Simulation summary

According to GGA-PBEsol, In<sub>2</sub>Al<sub>2</sub>N<sub>3</sub>As (space group Cm, No. 8) has a volume of 15.5 Å³/atom.
At the DFT-LDA level, MnP-type tungsten phosphide (space group Pnma, No. 62) (+2% equibiaxial strain in (010)) shows a volume of 14.4 Å³/atom. In experiments on unstrained WP (Pnma), the volume is 14.39 Å³/atom (diffraction).
According to vdW-DF3-opt1, CdCo<sub>2</sub>P<sub>2</sub> (space group I4/mmm, No. 139) has a volume of 13.2 Å³/atom.
At the r2SCAN meta-GGA level, InAlSe<sub>3</sub> (space group Cc, No. 9) shows a volume of 27.7 Å³/atom.
According to HSE06 hybrid DFT, LaCuSi<sub>3</sub> (space group Fmm2, No. 42) has a volume of 17.8 Å³/atom.
According to r2SCAN+D3(BJ), LiO<sub>8</sub> (space group C2/m, No. 12) has a volume of 9.8 Å³/atom.
At the rVV10 level, Bi<sub>3</sub>AsS<sub>2</sub>Se<sub>4</sub> (space group Cm, No. 8) shows a volume of 27.6 Å³/atom.
According to PET-OMAD-S (machine-learned potential), W<sub>3</sub>Mo (space group Pm-3n, No. 223) has a volume of 15.8 Å³/atom.
At the HISS level, Sc<sub>3</sub>HfZr<sub>2</sub>Ni<sub>6</sub> (space group C2/m, No. 12) shows a volume of 15.9 Å³/atom.
According to r2SCAN+D3(BJ), HfTh2O3I6 (space group Cm) has a volume of 27.3 Å³/atom.
According to GGA-PBEsol, Sc<sub>2</sub>RuSn (space group P4/mmm, No. 123) has a volume of 19.2 Å³/atom.
According to vdW-DF2, L21 ZrAu<sub>2</sub>In has a volume of 21.8 Å³/atom. As measured, it has a volume of 19.05 Å³/atom (diffraction).
At the r2SCAN+SOC level, InAl<sub>3</sub>SbAs<sub>3</sub> (space group P3m1, No. 156) (-3% equibiaxial strain in (10-10)) shows a volume of 24.8 Å³/atom.
According to HSE06 hybrid DFT, LaAlSeS (space group Pm, No. 6) has a volume of 23.6 Å³/atom.
At the r2SCAN meta-GGA level, LaGaSeS (space group Pm, No. 6) shows a volume of 23.9 Å³/atom.
At the HSE06 hybrid DFT level, Mg2Cd3S4Se (space group R3m) shows a volume of 25.0 Å³/atom.
At the mBEEF level, Y<sub>2</sub>PtAg (space group Fm-3m, No. 225) shows a volume of 22.2 Å³/atom.
At the HSE06 hybrid DFT level, Ba5RaAs3I3 (space group Cm) shows a volume of 42.9 Å³/atom.
According to r2SCAN meta-GGA, In<sub>8</sub>PAs<sub>3</sub>Sb<sub>4</sub> (space group R3m, No. 160) has a volume of 31.4 Å³/atom.
According to TM, YCuIn (space group P-62m, No. 189) has a volume of 20.4 Å³/atom.
At the GGA-PBEsol level, YPd2Al3 (space group P6/mmm) shows a volume of 17.2 Å³/atom.
According to PET-MAD-S 1.6 (machine-learned potential), GaAlN<sub>2</sub> (space group P4/mmm, No. 123) (+2% equibiaxial strain in (100)) has a volume of 9.1 Å³/atom.
According to AM05, Y2TeH4 (space group R-3m) has a volume of 13.3 Å³/atom.
At the GGA-PBEsol level, MgCd<sub>3</sub>O<sub>4</sub> (space group P-43m, No. 215) shows a volume of 14.9 Å³/atom.